Computed values

G₀W₀@HSE06 gives tetragonal sodium cadmium zinc bromide (Na2CdZnBr4) (I-42m, no. 121) a smallest direct quasiparticle gap from G0W0 on top of HSE06 of 4.60 eV and a G0W0 offset of the lowest direct gap above the band gap (HSE06 starting point) of 0.36 eV.

G₀W₀@HSE06 gives monoclinic CsGa3Te8Cl12 (Pm, no. 6) (start: HSE06) a smallest direct quasiparticle gap from G0W0 on top of HSE06 of 2.34 eV and a G0W0 offset of the lowest direct gap above the band gap (HSE06 starting point) of 0.12 eV.

G₀W₀@HSE06 gives trigonal strontium molybdenum selenide (SrMo6Se6) (P-3, no. 147) a smallest direct quasiparticle gap from G0W0 on top of HSE06 of 0.42 eV and a G0W0 offset of the lowest direct gap above the band gap (HSE06 starting point) of 0.04 eV.

G₀W₀@HSE06 gives tetragonal silver mercury zinc chloride (Ag2HgZnCl4) (I-42m, no. 121) a smallest direct quasiparticle gap from G0W0 on top of HSE06 of 4.85 eV and a G0W0 offset of the lowest direct gap above the band gap (HSE06 starting point) of 0.98 eV.

G₀W₀@HSE06 gives monoclinic In6As10O23 (Cm, no. 8) (start: HSE06) a smallest direct quasiparticle gap from G0W0 on top of HSE06 of 3.32 eV and a G0W0 offset of the lowest direct gap above the band gap (HSE06 starting point) of 0.12 eV.

G₀W₀@HSE06 predicts that triclinic K8Pb2O7(O2) (P1, no. 1) has a smallest direct quasiparticle gap from G0W0 on top of HSE06 of 4.30 eV and a G0W0 offset of the lowest direct gap above the band gap (HSE06 starting point) of 0.04 eV.

G₀W₀@HSE06 predicts that triclinic CdBr2Cl3 (P-1, no. 2) (start: HSE06) has a smallest direct quasiparticle gap from G0W0 on top of HSE06 of 4.44 eV and a G0W0 offset of the lowest direct gap above the band gap (HSE06 starting point) of 0.00 eV.

In experiments on AlN (F-43m), the smallest direct gap is 5.93 eV (film, spectroscopic ellipsometry). G₀W₀@HSE06 predicts that AlN (Pm-3n) has a smallest direct quasiparticle gap from G0W0 on top of HSE06 of 5.13 eV and a G0W0 offset of the lowest direct gap above the band gap (HSE06 starting point) of 0.00 eV.

As measured, CdSiP2 (I-42d) has a smallest direct gap of 2.65 eV (chalcopyrite, 293 K, thermoreflectance). G₀W₀@HSE06 predicts that tetragonal CdSiP2 (I-42d, no. 122) has a smallest direct quasiparticle gap from G0W0 on top of HSE06 of 2.33 eV and a G0W0 offset of the lowest direct gap above the band gap (HSE06 starting point) of 0.00 eV.

G₀W₀@HSE06 gives monoclinic B2S3 (C2, no. 5) (start: HSE06) a smallest direct quasiparticle gap from G0W0 on top of HSE06 of 4.91 eV and a G0W0 offset of the lowest direct gap above the band gap (HSE06 starting point) of 0.10 eV.

G₀W₀@HSE06 gives tetragonal sodium zinc tin oxide (Na2ZnSnO4) (I-42m, no. 121) a smallest direct quasiparticle gap from G0W0 on top of HSE06 of 4.59 eV and a G0W0 offset of the lowest direct gap above the band gap (HSE06 starting point) of 0.02 eV.

G₀W₀@HSE06 predicts that tetragonal cesium barium telluride (Cs2Ba2Te3) (I4/mmm, no. 139) has a smallest direct quasiparticle gap from G0W0 on top of HSE06 of 2.77 eV and a G0W0 offset of the lowest direct gap above the band gap (HSE06 starting point) of 0.00 eV.

G₀W₀@HSE06 predicts that monoclinic SrGa2GeSiO8 (P2_1/c, no. 14) (start: HSE06) has a smallest direct quasiparticle gap from G0W0 on top of HSE06 of 7.29 eV and a G0W0 offset of the lowest direct gap above the band gap (HSE06 starting point) of 0.00 eV.

G₀W₀@HSE06 gives Cs4WS5 (P21/m) a smallest direct quasiparticle gap from G0W0 on top of HSE06 of 2.37 eV and a G0W0 offset of the lowest direct gap above the band gap (HSE06 starting point) of 0.06 eV.

G₀W₀@HSE06 gives triclinic Sc4Ge4NO2F27 (P1, no. 1) (start: HSE06) a smallest direct quasiparticle gap from G0W0 on top of HSE06 of 5.25 eV and a G0W0 offset of the lowest direct gap above the band gap (HSE06 starting point) of 0.00 eV.

G₀W₀@HSE06 gives cubic cadmium zinc telluride (Cd3ZnTe4) (P-43m, no. 215) a smallest direct quasiparticle gap from G0W0 on top of HSE06 of 2.09 eV and a G0W0 offset of the lowest direct gap above the band gap (HSE06 starting point) of 0.00 eV.

G₀W₀@HSE06 gives cubic PtSO4 (Im-3m, no. 229) (start: HSE06) a smallest direct quasiparticle gap from G0W0 on top of HSE06 of 4.42 eV and a G0W0 offset of the lowest direct gap above the band gap (HSE06 starting point) of 0.04 eV.